Ti2Ag (I4/mmm, #139) was studied in hybrid DFT (HSE06), where its a equals 2.943 Å and its cell length c equals 11.848 Å. Measurements on it find a = 2.95 Å (MoSi2 type (C11b)).

orthorhombic LuFeO3 (Pnma, #62) was studied in DFT (PBE), where its a equals 5.613 Å, its unit-cell parameter b equals 7.633 Å and its cell length c equals 5.222 Å. When LuFeO3 (Pnma) is measured, a = 5.547, b = 7.565, c = 5.213 Å (diffraction, on the paper's own axes).